Mg₂CdZnTe₄ [P-4m2, no. 115], +1% biaxial strain in the (110) plane | WC | strain-induced change in total energy 0.795 meV/atom | mean in-plane stress (negative in compression) 0.397 GPa
silver aluminate [P6₃/mmc, no. 194], +1.5% biaxial strain in the (11-20) plane, other dimensions held | WC | computed E_gap 1.31 eV; vs measured: unstrained AgAlO2 (Pna21): band gap 2.95 eV (powder)
ScAlN₂ [Pmc2₁, no. 26], +1.5% uniaxial strain along [010] | TM | strain-induced change in total energy 1.190 meV/atom | uniaxial tensile stress (negative in compression) 2.009 GPa
CdHe₂TiF₆ [Fm-3m, no. 225] | PBEsol | average volume per atom 13.7 Å³ per atom